Simulation summary

Q: What does HSE06 give for MnSnO4 in No. 65?
A: The magnetization M is 0.50 μB per atom.

Q: What does PBEsol give for indium gallium zinc oxide (InGaZnO4) in No. 160 ([11-20] axis strained by +2%, remaining dimensions unchanged)?
A: The average distance from each atom to its closest neighbor is 1.994 Å, the shortest bond length from Ga to its first coordination sphere is 1.929 Å and the longest center-to-vertex distance in the Ga coordination polyhedron is 1.977 Å.

Task: estimate the LDA result for Au4NBr in No. 215.
Answer: formation energy per atom 0.58 eV/atom

Q: What does TPSS give for Mn5O8 in No. 12?
A: The magnetization M is 0.08 μB per atom.

Task: estimate the PBEsol result for TaNb2SbO10 in No. 99.
Answer: hole effective mass (harmonic mean over directions) 1.490 m_e

Experiment gives Bi2Se3 (tetradymite, R-3m) at ambient pressure a band gap of 0.27 eV (298 K).
Q: What does HSE06 give for rhombohedral Bi2Se3 in R-3m (at 1.5 GPa)?
A: The computed Eg is 0.44 eV.

Q: What does SevenNet-l3i5 (machine-learned potential) give for erbium orthoniobate (ErNbO4) in No. 119 (ε_biax = -2% in the (001) plane)?
A: The volume is 14.7 Å³ per atom.

Task: estimate the PBE+U result for Na4NiFe2O6 in No. 12.
Answer: maximum atom-resolved spin moment 2.970 μB

Q: What does LDA give for TaSnSe4 in No. 10?
A: The density of states at the Fermi level is 0.501 states/eV per atom.

Q: What does PBE give for Li6CdCl8 in No. 225?
A: The formation energy per atom is -1.69 eV/atom.

Experiment gives RuSi (cubic, T^4, P213) a density of 8.3 g/cm³.
Q: What does PBE give for ruthenium monosilicide (RuSi) in No. 225?
A: The density ρ is 7.361 g/cc, the average distance from each atom to its closest neighbor is 2.442 Å, the unit-cell parameter a is 4.885 Å and the shortest Ru nearest-neighbor distance is 2.442 Å.

Q: What does PBE give for GeSiO4 in No. 65 (uniaxial strain ε = +0.5% along [100])?
A: The longest center-to-vertex distance in the O coordination polyhedron is 1.958 Å and the avg. transverse strain εT is -0.055 %.

Task: estimate the PBE result for a sheet of GeTe.
Answer: ionisation energy 4.26 eV

Task: estimate the HSE06@PBE result for Zn2HfSnO6 in No. 146.
Answer: computed Eg 4.54 eV

Task: estimate the TPSS result for Ti4V3N7 in C2/m (+2% uniaxial strain along [100]).
Answer: computed Eg 0.00 eV

Q: What does PBE give for Ga2Al2SiO8 in C2/m (+1.6% biaxial strain in the (001) plane, other dimensions held)?
A: The strain-induced change in total energy is 6.263 meV/atom and the average in-plane normal stress (+ tensile, − compressive) is 6.334 GPa.

As measured, unstrained La2Ti2O7 (P21) has a volume of 12.65 Å³/atom (diffraction).
Task: estimate the PBEsol result for orthorhombic lanthanum dititanate in No. 36 (uniaxial strain ε = -2.4% along [010]).
Answer: volume 12.3 Å³ per atom

Q: What does PBEsol give for Sr3HfNb2O9 in P4/mmm?
A: The volume is 13.2 Å³ per atom.

Task: estimate the GFN1-xTB (tight binding) result for SiSn in No. 186.
Answer: volume 27.5 Å³ per atom

Task: estimate the PBE+D3(BJ) result for MgHgI4 in No. 115 ((001)-plane biaxial strain: +1.5%, cell clamped out of plane) (remark: without LO-TO splitting).
Answer: maximum zone-center phonon frequency (no LO-TO splitting) 291 cm⁻¹

Q: What does PBEsol give for Li2BiNbO6 in R3 (remark: doubtful)?
A: The hole effective mass (harmonic mean over directions) is 2.184 m_e.

Task: estimate the PBE result for ScInO3 in R3c (-3% biaxial strain in the (0001) plane).
Answer: strain-induced change in total energy 22.85 meV/atom and average in-plane normal stress (+ tensile, − compressive) -9.884 GPa

Task: estimate the PET-MAD-S 1.6 (machine-learned potential) result for GeSi7 in P-4m2 (-3% biaxial strain in the (001) plane).
Answer: softest optical mode frequency at q = 0 (negative if unstable) 107.4 cm⁻¹

Q: What does MACE-MPA-0 (machine-learned potential) give for CuAl3 in R-3m?
A: The volume is 15.1 Å³ per atom.

Task: estimate the MACE-MPA-0 (machine-learned potential) result for LaLuAl2O6 in No. 123.
Answer: single-crystal elastic constant C44 134.2 GPa

Task: estimate the revPBE result for FeCo6Pt in No. 123 ((110)-plane biaxial strain: +1.5%, cell clamped out of plane).
Answer: magnetization M 1.62 μB per atom

In experiments on unstrained WO3 (P21/c), the smallest direct gap is 3.5 eV (direct optical gap, photoelectrochemical).
Task: estimate the mBJ result for tungstia (WO3) in No. 63 (ε_biax = +0.8% in the (010) plane).
Answer: computed direct gap Eg,dir 2.247 eV

Q: What does GFN1-xTB (tight binding) give for Ge7Sn in No. 156?
A: The volume is 25.2 Å³ per atom.

Q: What does PET-OMat-S (machine-learned potential) give for hcp cobalt metal ((0001)-plane biaxial strain: +1.6%, cell clamped out of plane)?
A: The strain-induced change in total energy is 6.946 meV/atom and the average in-plane normal stress (+ tensile, − compressive) is 6.347 GPa.

Task: estimate the WC result for TaZrSi2 in No. 166 (remark: without LO-TO splitting).
Answer: maximum zone-center phonon frequency (no LO-TO splitting) 372 cm⁻¹

Q: What does AM05 give for Sr2HfPbO6 in No. 87?
A: The volume is 14.2 Å³ per atom.

Task: estimate the PBEsol result for W2MoSi6 in No. 21 (ε_biax = -3% in the (010) plane).
Answer: softest optical mode frequency at q = 0 (negative if unstable) 160.8 cm⁻¹